DFT (r2SCAN) gives galena (PbS) (space group Fm-3m) a C$_{33}$ of 138 GPa, a C$_{44}$ of 20.5 GPa and a C$_{66}$ of 20.5 GPa. Experimentally, it has a C44 of 23 GPa (300 K). rVV10 gives hexagonal close-packed Lu a shear modulus (isotropic average) of 33.3 GPa, an isotropic modulus of elasticity E of 81.9 GPa, an effective isotropic Poisson ratio of 0.230, a C$_{11}$ of 96.5 GPa, a C$_{12}$ of 31.6 GPa and a C$_{13}$ of 24.5 GPa. In experiments on it, the shear modulus is 27.2 GPa (hcp, 300 K), the Young's modulus is 68.6 GPa (CRC handbook value), the Poisson's ratio is 0.261 (298 K), the C11 is 86.23 GPa (hcp, single crystal, 300 K), the C12 is 32 GPa (hcp, single crystal, 300 K, adiabatic) and the C13 is 28 GPa (hcp, single crystal, 300 K, adiabatic). revTPSS predicts that Zn$_{3}$P$_{2}$S$_{8}$ (space group P-4n2) has a formation energy of -0.43 eV/atom. r2SCAN+D3 gives GdB$_{6}$ (space group Pm-3m) a shear modulus (isotropic average) of 105 GPa, an isotropic modulus of elasticity E of 265 GPa, an effective isotropic Poisson ratio of 0.258, a C$_{11}$ of 500 GPa, a C$_{12}$ of 23.6 GPa and a C$_{13}$ of 23.6 GPa. When it is measured, the Young's modulus is 209 GPa (polycrystal, 96.7% dense), the C11 is 467 GPa (single crystal, 200 K, ultrasonic) and the C12 is 51 GPa (single crystal, 200 K, ultrasonic). DFT (PBEsol) predicts that Bi$_{2}$O$_{2}$Se (space group I4/mmm) has a length of lattice vector a of 3.873 Å and a length of lattice vector c of 12.150 Å. Measurements on it find a = 3.88, c = 12.16 Å (tetragonal layered). hybrid DFT (HSE06) predicts that BaMgF4 (space group Cmc21) has a bulk modulus B$_{0}$ of 61 GPa. Experiment gives it a bulk modulus of 60.65 GPa (orthorhombic, 293 K, adiabatic, Hill average of measured single-crystal constants, ultrasonic pulse). HSEsol predicts that DyNiSb (space group F-43m) has a cell volume per atom of 20.2 Å³/atom. When it is measured, the volume is 20.92 Å³/atom (diffraction). DFT (r2SCAN) gives α-Fe$_{2}$O$_{3}$ (space group R-3c) a length of lattice vector a of 5.008 Å and a length of lattice vector c of 13.759 Å. Measurements on it find a = 5.035 Å (hematite). r2SCAN+D3 gives B2 TiNi (space group Pm-3m) a length of lattice vector a of 2.970 Å. In experiments on it, a = 3.015 Å (B2, 298 K). r2SCAN+D3 gives V5Si3 (space group I4/mcm) a formation energy of -0.66 eV/atom. Measurements on it find a formation enthalpy of -0.5993 eV/atom (tetragonal). hybrid DFT (HSE06) gives Ruddlesden–Popper Sr$_{3}$Ti$_{2}$O$_{7}$ (space group I4/mmm) a length of lattice vector c of 20.288 Å. In the lab, it shows a = 3.901, c = 20.339 Å (Rietveld refinement of powder X-ray diffraction). DFT (PBE) predicts that CsSbSe$_{2}$ (space group P2$_{1}$/c) has a formation energy of -0.72 eV/atom. revPBE predicts that L21-Ni$_{2}$TiAl has a length of lattice vector a of 5.934 Å. Experimentally, it has a = 5.895 Å (Heusler, fully ordered, Guinier X-ray powder diffraction). vdW-DF-cx gives Cs2CuCl4 (space group Pnma) a calculated direct band gap of 0.33 eV. r2SCAN0 predicts that 6H-perovskite Ba$_{3}$MgSb$_{2}$O$_{9}$ has a high-frequency dielectric constant of 3.41. optB86b-vdW gives AlAs a bulk modulus B$_{0}$ of 70 GPa. In experiments on AlAs (F-43m), the bulk modulus is 77 GPa (zincblende).